Simulation summary

- intermetallic Hf<sub>6</sub>PtIn<sub>2</sub> (#189), neutral hafnium antisite on the indium site (HfIn), 27-atom cell: r2SCAN+SOC density of states within about 0.4 eV of the Fermi level 0.807 states/eV per atom
- intermetallic Sr<sub>4</sub>Ca<sub>3</sub> (#139): PET-MAD-S 1.6 (machine-learned potential) (remark: doubtful: it relaxed to a cell whose proportions differ from the given one's by over 8%) lowest optical phonon at the zone centre (negative if imaginary) 46.80 cm⁻¹
- Ta4FeZn (P4/mcc), (101) surface, 5.8 Å film: LDA work function 4.03 eV
- LaNi<sub>2</sub>BiAs (lanthanum nickel bismuth arsenide) (#129), (100) slab, 8.8 Å film: WC (remark: doubtful: the cells may differ in a second way, such as a distortion that only some of them made, so their differences needn't come from the stated change) density of states within about 0.2 eV of the Fermi level 0.705 states/eV per atom
- La<sub>3</sub>ZnN (lanthanum zinc nitride) (#167), (11-20) slab, 14.1 Å film: SCAN+rVV10 (remark: doubtful: it includes the strain energy of another functional's geometry) surface energy 1.08 J/m2
- MgY<sub>2</sub>GeO<sub>6</sub> (#148), neutral magnesium vacancy (VMg), 40-atom cell, from the pure elements: r²SCAN defect formation energy 9.39 eV
- BaCaZnNSb (#11): GGA-PBEsol energy of formation -0.81 eV/atom
- Li<sub>2</sub>CO<sub>3</sub> (#194): evGW0@PBEsol calculated band gap 6.78 eV; vs measured: Li2CO3 (C2/c): optical gap = 7.5 eV (roughly, between 7.1 and 7.6 eV by the onset's assumed shape, at 295 K, by reflection electron energy loss spectroscopy)
- Ti3InS6 (P-3m1): r2SCAN+rVV10 lattice constant a 3.405 Å, lattice constant c 19.62 Å
- ThPd<sub>2</sub>Ge<sub>2</sub> (thorium palladium germanide), film with its surfaces parallel to the (100) planes, about 8 Å thick: GGA-PBEsol work function 4.23 eV
- intermetallic Sr<sub>2</sub>Ni<sub>3</sub> (#71), (100) slab, 8.4 Å film: GGA-PBEsol work function 2.84 eV
- MgLa<sub>2</sub>HfO<sub>6</sub> (magnesium lanthanum hafnium oxide), film with its surfaces parallel to the (11-20) planes, about 11 Å thick: GGA-PBEsol electron affinity 2.04 eV
- MgAg2TiSe4 (I-4), (100) surface, 8.9 Å film: HISS calculated band gap 2.28 eV
- intermetallic Ta<sub>3</sub>Pd<sub>2</sub> (#139): r²SCAN lattice constant a 3.285 Å, lattice constant c 15.47 Å
- HfZr<sub>2</sub>S<sub>6</sub> (hafnium zirconium sulfide) (#164), neutral zirconium antisite on the hafnium site (ZrHf), 36-atom cell, from the pure elements: LDA (remark: doubtful: it includes the strain energy of another functional's geometry) defect formation energy -0.26 eV
- Hf3UN4 (Pm-3m): r²SCAN longitudinal speed of sound in a polycrystal 5.919 km/s, transverse speed of sound in a polycrystal 3.433 km/s, elastic Debye temperature 492.1 K